Calculations on Ga3AlP3Sb [Cm] with PBEsol yield a volume per atom of 22.1 Å³ per atom.

Calculations on Cs2InTlH6 [Fm-3m] with PBEsol (remark: doubtful: the k-mesh, or the interpolation on it, may be too coarse) yield a unit-cell edge length a of 8.852 Å.

Calculations on Ta2NbAlCN3 [Pmm2] with r2SCAN yield a N(E) within ~0.4 eV of E_F of 0.275 states/eV per atom.

Calculations on BaSr2Ti3O9 [P3m1] with PBE yield an average electron effective mass of 0.97 m_e.

With PBE+D3, we obtain for a neutral S-site vacancy (V_S) in insoluble anhydrite (calcium sulphate) (36-atom cell, chemical potentials of the pure elements) (remark: doubtful: it includes the strain energy of another functional's geometry) a formation energy of 13.47 eV.

Measurements on unstrained Ge (4-layer polytype, P63/mmc) find a = 3.99, c = 13.107 Å (powder X-ray diffraction refinement). With PBE, we obtain for 4H-germanium (at a (0001) biaxial strain of -3%) a unit-cell edge length a of 3.951 Å and a c-axis lattice parameter of 13.49 Å.

As measured, Ga3Te2Se (alloy, C2/m) has a band gap of 1.78 eV (nanostructure, room-temperature photoluminescence). With PBE+D3(BJ), we obtain for Ga3Te2Se [Cm] a calculated E_g of 0.74 eV.

With GFN1-xTB (tight binding), we obtain for TiMoS4 [Cm] (remark: doubtful: it relaxed to a cell whose proportions differ from the given one's by over 8%) a calculated E_g of 0.05 eV.

With SevenNet-0 (machine-learned potential), we obtain for PbRuO3 [I4/mcm] a volume per atom of 12.7 Å³ per atom.

As measured, bulk IrO2 (rutile, P42/mnm) has a band gap of 0 eV (metallic, no gap). Calculations on the (100) facet of iridium dioxide [P42/mnm] (d_slab = 6.7 Å) with vdW-DF-cx yield a calculated E_g of 0.00 eV.

With rev-vdW-DF2, we obtain for the (001) surface of CrB [Cmcm] (7.2 Å film) (remark: doubtful: it includes the strain energy of another functional's geometry) a surface energy σ of 4.30 J/m².

Calculations on the (100) surface of InPb4Te5 [I4/mmm] (6.8 Å film) with AM05 (remark: doubtful) yield a N(E) within ~0.2 eV of E_F of 0.269 states/eV per atom.

Calculations on InAlPAs [P3m1] (biaxially strained by +1% in the ordered crystal's own (0001) plane) with PBE yield a calculated largest energy gap near the Fermi level of 1.187 eV and a calculated energy gap between occupied and unoccupied states of 1.187 eV.

Calculations on the (11-20) facet of indium(III) nitride (d_slab = 3.6 Å) with PBE+D3(BJ) (remark: doubtful: it includes the strain energy of another functional's geometry) yield a surface energy σ of 1.33 J/m².

With MACE-MPA-0 (machine-learned potential), we obtain for AgCuAl [P3m1] an elastic tensor component C44 of 32.52 GPa.

With LDA, we obtain for the (110) facet of Fe2CoCu [Pmmm] (d_slab = 4.0 Å) (remark: doubtful) a magnetization M of 1.69 μB per atom.